DFT results

MACE-MPA-0+D3(BJ) (machine-learned potential) predicts that Mo3SSe3Te2 (Cm, #8) has a cell volume per atom of 21.5 Å^3/atom.
DFT (LDA) predicts that TiBr3Cl (C2, #5) has a cell volume per atom of 25.9 Å^3/atom.
rev-vdW-DF2 gives Sn2AsBr (Pmn2_1, #31) a cell volume per atom of 29.3 Å^3/atom.
DFT-PBE gives ordered Sn0.5Ge0.5O2 (Cmmm, #65) a cell volume per atom of 11.2 Å^3/atom.
PET-MAD-S 1.6 (machine-learned potential) gives Sn3Ag4In5 (Cm, #8) a cell volume per atom of 22.9 Å^3/atom.
DFT-PBEsol predicts that BaCaZr2O6 (Fm-3m, #225) has a cell volume per atom of 14.2 Å^3/atom.
PET-MAD-S 1.6 (machine-learned potential) predicts that Sc2GaAl3N6 (Cm, #8) has a cell volume per atom of 11.9 Å^3/atom.
DFT-PBE gives gallium monoselenide (P6_3/mmc, #194) a cell volume per atom of 21.4 Å^3/atom. When GaSe (P-6m2) is measured, the volume is 24.14 Å³/atom (diffraction).
PET-MAD-S 1.6 (machine-learned potential) gives wurtzite copper monochloride a cell volume per atom of 19.1 Å^3/atom. Experiment gives it a volume of 21.25 Å³/atom (diffraction).
DFT-PBEsol gives ordered CaSe0.25S0.75 (Pm-3m, #221) a cell volume per atom of 23.1 Å^3/atom.
PET-MAD-S 1.6 (machine-learned potential) gives K4Se5S (Cm) a cell volume per atom of 30.8 Å^3/atom.
MACE-MPA-0 (machine-learned potential) gives ordered In0.5Sc0.5N (Cm, #8) a cell volume per atom of 15.3 Å^3/atom.
PET-OMat-S+D3(BJ) (machine-learned potential) gives ordered In0.5Ga0.5Te (P6_3mc, #186) a cell volume per atom of 32.5 Å^3/atom.
rigid-ion Morse (force field) predicts that Sn2GeSiO8 (Pmmm, #47) has a cell volume per atom of 10.4 Å^3/atom.
PET-MAD-S 1.6+D3(BJ) (machine-learned potential) gives GaBAl2As2Sb2 (Cm, #8) a cell volume per atom of 22.8 Å^3/atom.
r²SCAN+D3(BJ) gives CaLi2 (I4_1/amd, #141) a cell volume per atom of 27.7 Å^3/atom. When CaLi2 (Fd-3m) is measured, the volume is 28.94 Å³/atom (diffraction).
DFT (LDA) predicts that Mg4AsBrCl4 (Amm2, #38) has a cell volume per atom of 24.1 Å^3/atom.
SevenNet-l3i5 (machine-learned potential) gives Ge3Sn2Si3 (Cm) a cell volume per atom of 25.0 Å^3/atom.
DFT-PBEsol gives In2AlAs3 (I-4m2, #119) a cell volume per atom of 26.3 Å^3/atom.
DFT-PBEsol gives MgO (F-43m) a cell volume per atom of 12.0 Å^3/atom. As measured, MgO (Fm-3m) has a volume of 9.35 Å³/atom (300 K, diffraction).
DFT-PBEsol predicts that GeSi3 (P2/m) has a cell volume per atom of 20.6 Å^3/atom.
DFT-PBEsol gives CoPdSi2 (P2_1, #4) a cell volume per atom of 12.2 Å^3/atom.
PET-OMat-S (machine-learned potential) predicts that ordered Cd0.5Zn0.5 (P-6m2, #187) (remark: doubtful: it relaxed to a cell whose proportions differ from the given one's by over 8%) has a cell volume per atom of 19.2 Å^3/atom.
PET-MAD-S 1.6 (machine-learned potential) gives ScCu2N2I (P-6m2, #187) a cell volume per atom of 14.4 Å^3/atom.